First-principles data

Ag2PtF6 [P-3m1] was studied in HSE06, where its computed energy band gap equals 4.0 eV. Within HSE06@PBE, AuSbTe2O8 [P2] is found to have a computed direct band gap of 1.649 eV. TaMoCo4 [F-43m] was studied in r2SCAN, where its volume equals 12 Å³ per atom. TaCoAl2 [Fmmm] (+1.6% uniaxial strain along [010]) was studied in PBEsol, where its computed energy band gap equals 0.0 eV. NbWSe5 [Pmn21] (pressure: 2.5 GPa) was studied in PBE, where its volume equals 29 Å³ per atom. Within PBE, V2RhPd2Sn [P-3m1] is found to have a formation enthalpy of -0.2 eV per atom. Within PET-MAD-S 1.6 (machine-learned potential), CdZn4S5 [R3m] is found to have a lowest ω_opt(Γ) (< 0 if imaginary) of 35.59 1/cm. Within PBEsol, Rb2PbCl6 [Fm-3m] is found to have a computed direct band gap of 1.160 eV. Within PBEsol, TeO2 [P212121] is found to have a volume of 15 Å³ per atom. When TeO2 (P212121) is measured, the volume is 15.23 Å³/atom (diffraction). TiTa2Si6 [C222] (-3% uniaxial strain along [010]) was studied in r2SCAN, where its volume equals 14 Å³ per atom. AlN ((0001) in-plane biaxial strain of -0.75%) was studied in PBEsol, where its volume equals 10 Å³ per atom. In the lab, unstrained AlN (P63mc) shows a volume of 10.43 Å³/atom (diffraction). Within HSE06, SiGe [P-3m1] (+2.4% biaxial (0001) strain at constant perpendicular cell length) is found to have a computed direct band gap of 0.628 eV. Mg3Zn4O7 [Cm] (Cm-type order, 43% pairs of dissimilar atoms) was studied in PBE+D3(BJ) (remark: doubtful: it includes the strain energy of another functional's geometry), where its formation enthalpy equals -2.0 eV per atom. In [Im-3m] was studied in PBEsol, where its volume equals 26 Å³ per atom. In experiments on In (I4/mmm), the volume is 26.02 Å³/atom (diffraction). Within rigid-ion Morse (force field), BaAl2SnO6 [R32] (pressure: 7.5 GPa) is found to have a volume of 11 Å³ per atom. CdMgTe2 [P3m1] was studied in r2SCAN, where its electron effective mass equals 0.15 m_e. Within PBE, CoPtPdZn [Pmm2] ((100) in-plane biaxial strain of +1%) is found to have a volume of 14 Å³ per atom. ScAgO3 [P63cm] (pressure: 4 GPa) was studied in PBE, where its lattice parameter along the a axis equals 6.134 Å, its c-axis lattice parameter equals 11.31 Å, its crystal density equals 5.429 g/cm^3, its mean NN distance equals 2.049 Å, its shortest center-to-vertex distance in the Sc coordination polyhedron equals 2.084 Å and its longest Sc–neighbour distance in the first coordination sphere equals 2.374 Å. Within LDA, hexagonal La2O3 [P-3m1] is found to have a volume of 16 Å³ per atom. Experimentally, La2O3 (Ia-3) has a volume of 18.62 Å³/atom (diffraction). Within r2SCAN+rVV10, 1T-PdSe2 is found to have a computed energy band gap of 0.0 eV. In experiments on PdSe2 (layered pentagonal, Pbca), the band gap is 0.49 eV (300 K, photoconductor spectral response). BaSrZr2O6 [P4/mmm] ((001) in-plane biaxial strain of -4.5%) was studied in LDA, where its electron effective mass equals 0.45 m_e. Within PBEsol, Sr2TiGeO6 [Fm-3m] (on the lattice of Sr2ZrGeO6) (remark: without LO-TO splitting) is found to have a highest Γ-point phonon frequency of 705 1/cm. Sn2AsF [Pmn21] was studied in PBEsol, where its computed energy band gap equals 0.3 eV. δ-TaN [Fm-3m] was studied in r2SCAN (remark: doubtful), where its density of states at the Fermi level equals 0.351 states/eV per atom. InAlSb2 [R3m] was studied in GW (G₀W₀@PBE), where its computed energy band gap equals 0.8 eV. Within LDA, InB2P3 [Cmcm] is found to have an electronic density of states near the Fermi level (within about 0.4 eV) of 0.166 states/eV per atom. Within PBE+D3, GaInAsSb [Pmm2] (+6.75% shear deformation between [100] and [010]) is found to have an energy difference ΔE with respect to the unstrained lattice of 7.249 meV atom⁻¹ and a shear stress of 1.194 GPa. Within PBEsol, HfSiC2 [P3m1] is found to have an incompressibility of 175 GPa. ReSTe [R3m] was studied in rev-vdW-DF2, where its electronic density of states near the Fermi level (within about 0.2 eV) equals 0.789 states/eV per atom and its mean magnitude of the group velocity on the Fermi surface equals 3.021 10⁵ m/s. Ti3Mo2Cu5 [P3m1] (pressure: 5 GPa) was studied in r2SCAN, where its change in cell volume equals -3.075 %. Within HSE06@PBE, MgSiO3 [R3c] (-3% uniaxial strain along [0001]) is found to have a computed energy band gap of 7.3 eV. As measured, unstrained MgSiO3 (enstatite, Pbca) has a band gap of 8.8 eV (300 K, normal-incidence specular reflectance). Within HSE06, BaO2 [Cmcm] is found to have a computed direct band gap of 4.173 eV.